Simulation summary

PBEsol+U predicts that a Sc₂CrF₈(110) slab (C2/m) (10.2 Å thick film) has a calculated bandgap of 2.4 eV.
DFT-PBEsol predicts that a PtAuAg₂(010) slab (C2/m) (5.6 Å thick film) has an E_surf of 1.5 J m-2.
DFT-HSE06 gives Ca₂Cu₄SiGe (P-3m1) a density of states within about 0.4 eV of the Fermi energy of 0.276 states/eV per atom.
DFT (LDA) predicts that a slab model of the (001) surface of Au₄Ag₃In₂ (ca. 8 Å thick, in the ordered crystal's own setting, outermost Ag sites occupied by Sn) has an E_vac − E_F of 4.8 eV.
DFT-r2SCAN gives B₅N₃P₂ (R3m) an a of 2.835 Å and a length of lattice vector c of 35.17 Å.
mBEEF predicts that Ni2Ge (P63/mmc) has a density of states within about 0.4 eV of the Fermi energy of 0.559 states/eV per atom.
DFT-PBEsol gives Pd6Cu2B (Fm-3m) (remark: doubtful) a density of states within about 0.4 eV of the Fermi energy of 0.641 states/eV per atom.
WC predicts that LaZrNbN₃ (P2₁/m) has a density of states within about 0.4 eV of the Fermi energy of 0.343 states/eV per atom.
DFT-PBEsol predicts that FeCo₂PtNi₄ (Pmmm) has a density of states within about 0.4 eV of the Fermi energy of 1.122 states/eV per atom, a spin polarization around the Fermi energy of -54.85 % and a largest on-site spin moment of 2.717 μ_B.
DFT-HSE06 predicts that wolframite-type scandium niobate has a calculated widest band gap in the vicinity of the Fermi level of 5.156 eV and a calculated electronic gap between occupied and empty levels of 5.156 eV. Measurements on it find an optical gap of 4.8 eV (from a fit with excitons, not a Tauc plot, at room temperature, by diffuse reflectance, on a powder).
PET-MAD-S 1.6 (machine-learned potential) gives Pb₅CdS₆ (P-3m1) a Voigt–Reuss–Hill shear modulus of 23.06 GPa, an aggregate Young's modulus Y (VRH) of 61.23 GPa, a C11 of 83.18 GPa, a C12 of 45.98 GPa, a C13 of 47.09 GPa and a C33 of 85.95 GPa.
DFT-PBEsol gives a neutral V-on-Sc antisite in ScVO4 (P2/c) (48-atom cell) a calculated electronic gap between occupied and empty levels of 0.000 eV.